According to SevenNet-l3i5 (machine-learned potential), cubic LaNaO6Sn2 (#225) has a volume of 13.5 Å³/atom.

According to DFT-LDA, hexagonal STeW (#187) has a volume of 20.2 Å³/atom.

According to DFT (PBEsol), NiAs-type MoN (#194) has a volume of 9.8 Å³/atom. In the lab, MoN (P63mc) shows a volume of 10.01 Å³/atom (diffraction).

At the rigid-ion Morse (force field) level, monoclinic CoO2Zn (#8) (-1.5% biaxial strain in the (001) plane) shows a volume of 11.6 Å³/atom.

According to PBE+D3(BJ), monoclinic ordered Cd0.5Hg0.5S0.25Te0.75 (#6) (-1.2% biaxial strain in the (100) plane) has a volume of 32.2 Å³/atom.

At the DFT (PBEsol) level, monoclinic ordered Cd0.75Hg0.25Se (#6) shows a volume of 28.3 Å³/atom.

According to DFT (PBE), rhombohedral As2GePb (#160) has a volume of 30.0 Å³/atom.

At the PET-OMAD-S (machine-learned potential) level, orthorhombic Si2SrTi (#26) (at 4 GPa) shows a volume of 20.2 Å³/atom.

According to PET-OMat-S+D3(BJ) (machine-learned potential), ZnWO4 (P2/c) (-2% biaxial strain in the (100) plane) has a volume of 11.1 Å³/atom. In the lab, unstrained ZnWO4 (P2/c) shows a volume of 11.07 Å³/atom (293 K, diffraction).

According to GFN1-xTB (tight binding), monoclinic Ge9Pb (#8) has a volume of 25.7 Å³/atom.

According to MACE-MPA-0 (machine-learned potential), rhombohedral AgCo3Nb2 (#166) has a volume of 14.1 Å³/atom.

At the SevenNet-0+D3(BJ) (machine-learned potential) level, orthorhombic B2NP (#25) (at 0.5 GPa) (remark: doubtful: it relaxed to a cell whose proportions differ from the given one's by over 8%) shows a volume of 12.3 Å³/atom.

According to vdW-DF-cx, tetragonal Au2S4SnZn (#82) has a volume of 22.6 Å³/atom.

At the r2SCAN meta-GGA level, Sr2HfTiO6 (Amm2) shows a volume of 13.1 Å³/atom.

According to PBE+U, monoclinic As2FeLiO7 (#5) has a volume of 12.2 Å³/atom.

According to PET-OMat-S (machine-learned potential), trigonal CoNi5O6 (#164) has a volume of 9.5 Å³/atom.

At the PET-MAD-S 1.6 (machine-learned potential) level, Nb4AsP3 (P1) shows a volume of 16.4 Å³/atom.

At the DFT (PBE) level, tetragonal Al2Ru (#139) shows a volume of 14.0 Å³/atom.

According to DFT (PBEsol), orthorhombic KO6ScZr2 (#25) (at 12 GPa) has a volume of 12.8 Å³/atom.

According to CHGNet 0.3.0 (machine-learned potential), tetragonal BiLiS4Zn (#82) (at 0.5 GPa) has a volume of 24.2 Å³/atom.

At the DFT (PBEsol) level, Sc4InN5 (R-3m) (+1.5% biaxial strain in the (0001) plane) shows a volume of 11.7 Å³/atom.

According to rev-vdW-DF2, rhombohedral AuCl6LiTa (#146) (at 0.5 GPa) has a volume of 22.5 Å³/atom.

At the PET-OMat-S (machine-learned potential) level, tetragonal O6SnSr2Zr (#123) (at 6 GPa) shows a volume of 13.7 Å³/atom.

According to DFT (PBEsol), cubic GeO6Sr2Ti (#225) (at 5 GPa) has a volume of 11.1 Å³/atom.